Computed values

tetragonal TlInTe2 (I4/mcm) / r2SCAN / E_form -0.49 eV/atom
VSi5C6 (P-4m2, #115) / r2SCAN (remark: doubtful: it includes the strain energy of another functional's geometry) / E_form -0.22 eV/atom
In3SbTe6, sheet / r²SCAN+SOC (remark: doubtful: it includes the strain energy of another functional's geometry) / E_form -0.30 eV/atom
Pd4ZrSc (F-43m, #216) / r2SCAN (remark: doubtful: it includes the strain energy of another functional's geometry) / E_form -0.59 eV/atom
rock-salt TiC (Fm-3m) / optB88-vdW / E_form -0.99 eV/atom [observed: formation enthalpy -184.5 kJ/mol (298 K)]
AlGa2In3Sb6 (P3m1, #156) / PET-MAD-S 1.6 (machine-learned potential) / E_form -0.21 eV/atom
NiTa2O6 (P42/mnm), spins ferromagnetic / PBE (remark: doubtful: it includes the strain energy of another functional's geometry) / E_form -2.32 eV/atom
La8N4O3Se3 (Pm) / MACE-MPA-0 (machine-learned potential) / E_form -2.17 eV/atom
Sn4NiCo (R-3m, #166) / r²SCAN+rVV10 (remark: doubtful: it includes the strain energy of another functional's geometry) / E_form -0.10 eV/atom
ZrPtNi2Si4 (Pm) / rSCAN (remark: doubtful: it includes the strain energy of another functional's geometry) / E_form -0.51 eV/atom
MoVTa (P3m1, #156) / optB88-vdW / E_form -0.07 eV/atom
SnGe2C (R3m, #160) / r2SCAN (remark: doubtful: it includes the strain energy of another functional's geometry) / E_form 0.45 eV/atom
SnPbLa2Se6 (I4/m, #87) / PBE / E_form -0.95 eV/atom
M'-YTaO4 (P2/c), started as Pc / MACE-MPA-0 (machine-learned potential) / E_form -3.43 eV/atom [observed: formation enthalpy -2067 kJ/mol (M' monoclinic, powder, 298 K, oxide melt solution calorimetry with literature oxide enthalpies)]
TiTaSi4 (F222, #22) / PBEsol / E_form -0.62 eV/atom
ordered GaSe0.5S0.5 (R3m, #160) / PBE+D3(BJ) / E_form -0.64 eV/atom
ordered Mg0.5Cd0.5PbO2 (Pm, #6) / PBE / E_form -1.40 eV/atom
TiLuTeO6 (P312, #149) / revPBE (remark: doubtful: it includes the strain energy of another functional's geometry) / E_form -2.15 eV/atom
Li6NAs (P-6m2, #187) / PBEsol / E_form -0.44 eV/atom
SbVSe4 (P-6m2, #187) / PBE+D3(BJ) / E_form -0.26 eV/atom
NbTlS3 (Pnma, #62) / LAK (remark: doubtful: it includes the strain energy of another functional's geometry) / E_form -0.96 eV/atom
SrSbO3 (Pm-3m, #221) / r2SCAN / E_form -2.09 eV/atom
PbGe9 (R3m, #160) / SCAN / E_form 0.08 eV/atom
SbNbSe4 (P-6m2, #187) / PBE (remark: doubtful: it includes the strain energy of another functional's geometry) / E_form -0.32 eV/atom
double perovskite ReLiBa2O6 / LAK (remark: doubtful: it includes the strain energy of another functional's geometry) / E_form -2.62 eV/atom
Co9TiTa2 (P-3m1, #164) / SevenNet-l3i5 (machine-learned potential) / E_form -0.28 eV/atom
Hf3SnGe4 (P3m1, #156) / PBE / E_form 0.17 eV/atom
GaCd2CuS4 (Cm, #8) / WC / E_form -0.56 eV/atom
In3LuO6 (Cm, #8) / PBEsol / E_form -2.01 eV/atom
ordered AlP0.2As0.4Sb0.4 (Imm2, #44) / SevenNet-l3i5 (machine-learned potential) / E_form -0.36 eV/atom
NbIr2TiO8 (Imm2, #44) / PBEsol / E_form -1.91 eV/atom
MgCa2F6 (Immm, #71) / PBE+D3(BJ) / E_form -3.89 eV/atom